compound  space group  method  result  experiment
Zr9CoPd9Pb8Bi(11-21) surface  P31m, trigonal  r²SCAN  surface energy 1.50 J/m2  -
Co2RuO4  Imm2, orthorhombic  r²SCAN  volume 10.1 Å³/atom  -
Sr-åkermanite (Sr2MgSi2O7)  P-421m  r²SCAN  density 3.68 g/cm³; energy above competing phases -18 meV/atom; cohesive energy 6.12 eV/atom  -
B4N4Se3  P2, monoclinic  r²SCAN  volume 16.8 Å³/atom  -
Ba2TaO5  P21, monoclinic  r²SCAN  energy of formation -3.03 eV/atom  -
GaSiO2  C2  r²SCAN  net moment 0.00 μB/atom  -
γ-lithium phosphate  -  HSE  theoretical least direct gap 7.87 eV  optical gap 8.16 eV (single crystal, 293 K, optical absorption edge at K = 100 cm-1)
Fe3AlO6  Ia-3  r2SCAN+U  volume 10.0 Å³/atom  -